DFT results

tungsten carbide, (11-20) film, ~9 Å thick, outermost C replaced by As; r2SCAN; calculated band gap 0.0 eV
MgZnO₂ in P3m1, No. 156; rSCAN; calculated band gap 2.3 eV [expt.: Mg0.5Zn0.5O (alloy): band gap 4.5 eV (film, metastable solid solution)]
Yb4Se3S in Pm-3m; HSEsol; calculated band gap 0.8 eV
ZnO in F-43m; PBEsol+U; calculated band gap 1.0 eV [expt.: band gap 3.27 eV (zinc blende)]
Li₂GaAlO₄ in C2/m, No. 12, (010) surface, 7.2-Å-thick slab; HSE06@PBE; calculated band gap 4.2 eV
CoZn in P6̄m2, No. 187; LDA; calculated band gap 0.0 eV
tungsten disulfide in P6₃/mmc, No. 194, sheet, number of layers: 1; PBE+D3(BJ); calculated band gap 1.9 eV [expt.: WS2 (2H monolayer, P63/mmc): band gap 2.0 eV (monolayer, 300 K, scanning tunneling spectroscopy)]
Ta2NbN3 in P-62c, (10-10) surface, 13.6 Å film; PBEsol; calculated band gap 0.0 eV
alpha′-Ag3In in Pm-3m, (111) surface, 9.6 Å film; PBEsol+SOC; calculated band gap 0.0 eV
Al2PAs in Cm; PBE0@PBE; calculated band gap 2.8 eV
15R-zinc sulphide, (112̄0) surface, 7.7-Å-thick slab; PBE; calculated band gap 2.6 eV [expt.: bulk ZnS (phase not stated): band gap 3.7 eV (0 K)]
zinc thiogallate in R3̄m, No. 166, sheet, 2 layers thick; LDA; calculated band gap 0.8 eV
ScAlN₂ in R3̄m, No. 166; LDA; calculated band gap 0.4 eV
titanium monosilicide in Cmmm, No. 65, (010) surface, 6.2-Å-thick slab; WC; calculated band gap 0.0 eV [expt.: bulk TiSi (Pnma): band gap 0 eV (metallic, no gap)]
La₂SO₆ in C2/c, No. 15, (001) surface, 8.1-Å-thick slab; PBE (remark: doubtful); calculated band gap 3.9 eV [expt.: bulk La2SO6 (monoclinic, C2/c): band gap 5.3 eV]
BaMg2Sb2 in P-3m1, (10-11) surface, 14.9 Å film; LDA; calculated band gap 0.9 eV
BN in F-43m; PBE0; calculated band gap 6.5 eV [expt.: band gap 6.22 eV (zincblende)]
Sb2S3 in Pnma, sheet, 1 layer; r²SCAN+D3(BJ); calculated band gap 1.4 eV [expt.: bulk Sb2S3 (orthorhombic, Pnma): band gap 1.7 eV (300 K)]
PdAg₂, (001) film, ≈9-Å-thick layer, film plane {110} in the underlying cubic frame, outermost Ag exchanged for Li; PBE; calculated band gap 0.0 eV
Al₂Ge₂O₇ in C2/c, No. 15, (001) surface, 4.6-Å-thick slab; PBE; calculated band gap 3.3 eV
HZO in Pmmn, No. 59, (010) surface, 5.4-Å-thick slab; PBEsol; calculated band gap 2.5 eV
Sb₄Se₃Te₂S in Cm, No. 8; r²SCAN+D4; calculated band gap 0.2 eV
BaMg2 in P63/mmc, (10-10) surface, 17.0 Å film; PBEsol; calculated band gap 0.0 eV
CsNaSe in F-43m; HSE06; calculated band gap 2.4 eV
Sb₂BiBrI₂ in P2₁, No. 4; PBE (remark: doubtful: the gap is so narrow that the bands may be crossed or inverted); calculated band gap 0.1 eV
In5P2AsSb2 in R3m; HSE03; calculated band gap 0.0 eV
GaAlNAs in P3m1, (11-20) surface, 5.3 Å film; LDA; calculated band gap 0.8 eV
IrCoCdSi in P4mm, No. 99, (110) surface, 4.0-Å-thick slab; PBEsol; calculated band gap 0.0 eV
Ga₂AlSb₃ in P3m1, No. 156, (112̄0) surface, 6.6-Å-thick slab; PW91 (remark: doubtful: the gap is so narrow that the bands may be crossed or inverted); calculated band gap 0.1 eV
FeSi-type osmium monosilicide, (001) surface, 4.8-Å-thick slab; r2SCAN; calculated band gap 0.0 eV [expt.: bulk OsSi (P213): band gap 0.34 eV (direct)]
Ga₂BSbAs₂ in P3m1, No. 156, (112̄0) surface, 3.9-Å-thick slab; HSEsol; calculated band gap 2.0 eV
AlBN₂ in P3m1, No. 156; LDA; calculated band gap 4.0 eV